Computed values

## Ca4CdO5 (space group No. 12)
r²SCAN results
formation energy: -2.84 eV per atom

## Y2MnAl3 (space group No. 166)
r²SCAN results
formation energy: -0.51 eV per atom

## ZrCuIn (space group No. 216)
r²SCAN results
formation energy: -0.33 eV per atom

## TlCu3S2 (space group No. 12)
r²SCAN results
formation energy: -0.29 eV per atom
expt.: formation enthalpy = -159 kJ/mol (298 K, EMF)

## Fe5CoGa2 (space group No. 55)
GGA-PBEsol results
formation energy: -0.11 eV per atom

## chalcopyrite AgGaSe2 (space group I-42d)
r²SCAN results
formation energy: -0.54 eV per atom
expt.: formation enthalpy = -239.4 kJ/mol (298 K, EMF)

## HfZrO4 (space group I41md), no spin
r²SCAN results
formation energy: -3.72 eV per atom

## Rh2Sn (space group No. 62)
r²SCAN results
formation energy: -0.37 eV per atom

## Au2SiSe3 (space group P21/c)
r²SCAN results
formation energy: -0.20 eV per atom

## Zr3NbC4 (space group No. 166)
r²SCAN results
formation energy: -0.92 eV per atom

## Y3NiGaS7 (space group No. 173)
r²SCAN results
formation energy: -1.76 eV per atom

## NaSrYH6 (space group P3)
r²SCAN results
formation energy: -0.60 eV per atom

## Fe8Ga (space group No. 148)
r²SCAN results
formation energy: -0.06 eV per atom

## Fe2Ni5Al (space group No. 123)
r²SCAN results
formation energy: -0.24 eV per atom

## CaFeO3 (space group Pnma)
r²SCAN results
formation energy: -2.27 eV per atom

## MgSc6Si2Se14 (space group No. 143)
r²SCAN results
formation energy: -1.43 eV per atom